First-principles data

Q: What does SCAN give for Bi2AuK2Cs3 [R-3m]?
A: The computed Eg (direct) is 1.034 eV.

Q: What does HSE06 hybrid DFT give for GaLuH4F2 [I4/mmm]?
A: The computed Eg (direct) is 4.474 eV.

Task: estimate the SCAN0 result for SnBa6O8 [Fm-3m] (+1.5% biaxial strain in the (001) plane).
Answer: computed Eg (direct) 3.601 eV

Task: estimate the MN15 result for Ta2MgS4 [Pnnm].
Answer: computed Eg (direct) 2.895 eV

Task: estimate the HSE06 hybrid DFT result for K2NiF4-type Ca2SiO4 (at 16 GPa).
Answer: computed Eg (direct) 7.000 eV and mh* (harmonic average over directions) 0.996 m_e

In experiments on BaSi2 (Pnma), the smallest direct gap is 1.39 eV (film, 500 nm, 295 K, direct absorption edge from photocurrent spectrum).
Q: What does r2SCANh give for orthorhombic BaSi2?
A: The computed Eg (direct) is 1.590 eV.

Q: What does HSE06+D3 give for GaHgCl4 [P-1] (at 1 GPa)?
A: The computed Eg (direct) is 4.045 eV.

Q: What does rev-vdW-DF2 give for HfZr2S5Te [P1] (+2% biaxial strain in the (001) plane)?
A: The computed Eg (direct) is 1.105 eV.

Task: estimate the GW (G0W0@r2SCAN) result for HfSSe [P63mc] (+1.5% uniaxial strain along [1-100], other dimensions held).
Answer: computed Eg (direct) 2.593 eV

Q: What does DD-RSH-CAM give for Hg2SiSe4 [I-42m] (on the lattice of Hg2SiS4)?
A: The computed Eg (direct) is 1.966 eV.

Task: estimate the PBEsol+D3(BJ) result for BeCaSbH [P3m1].
Answer: computed Eg (direct) 1.665 eV

Q: What does N12-SX give for MgSnPb3Te5 [R3m] (-1% uniaxial strain along [11-20])?
A: The computed Eg (direct) is 1.012 eV.

Q: What does HSE06 hybrid DFT give for Ga6BAs7 [R3m] (on the lattice of Al6BAs7)?
A: The computed Eg (direct) is 0.639 eV.

Task: estimate the HSE06 hybrid DFT result for CaSrS2O8 [R-3] (-1.6% uniaxial strain along [0001]).
Answer: computed Eg (direct) 8.118 eV, mh* (harmonic average over directions) 3.028 m_e, strain energy 0.624 meV per atom and tension-positive uniaxial stress -0.685 GPa

Q: What does r2SCAN meta-GGA give for SrMgF4 [Cmcm]?
A: The computed Eg (direct) is 7.520 eV.

Task: estimate the HSE06 hybrid DFT result for BiLuSr2O6 [C2/m] (-1.6% biaxial strain in the (010) plane).
Answer: computed Eg (direct) 4.091 eV, strain energy 7.314 meV per atom and mean biaxial stress (tension positive) -4.888 GPa

Q: What does DFT-LDA give for Sr2NaKCl6 [R3]?
A: The computed Eg (direct) is 5.111 eV.

Q: What does DD-r2SCANH give for Na2SrCaMg2Si2N6 [C2]?
A: The computed Eg (direct) is 4.639 eV.

In experiments on C24H16 (P21), the optical gap is 2.21 eV (film, UV-vis absorption onset).
Q: What does HSE06+D3(BJ) give for C24H16 [P21] (at 8 GPa)?
A: The computed Eg (direct) is 0.661 eV and the mh* (harmonic average over directions) is 1.022 m_e.

Measurements on Ga0.6In0.4As (alloy, F-43m) find a band gap of 0.9 eV (polycrystal, direct, n-type, extrapolated to 0 K, optical absorption).
Task: estimate the revPBE0 result for In2Ga3As5 [Imm2] (+3% biaxial strain in the (001) plane).
Answer: computed Eg (direct) 0.960 eV

Q: What does GW (G0W0@HSE06) give for MoW3O12 [I4mm] (at 9 GPa)?
A: The computed Eg (direct) is 1.475 eV.

Measurements on AlAs (F-43m) find a smallest direct gap of 3.03 eV (zincblende, 300 K, excitonic gap, photoluminescence).
Task: estimate the B3LYP result for zincblende AlAs.
Answer: computed Eg (direct) 3.445 eV

Task: estimate the TPSSh result for Lu2S2Te [Immm] (on the lattice of Y2S2Te).
Answer: computed Eg (direct) 2.955 eV

Task: estimate the HSE06 hybrid DFT result for Cd2SrK2Te4 [C2/m].
Answer: computed Eg (direct) 2.116 eV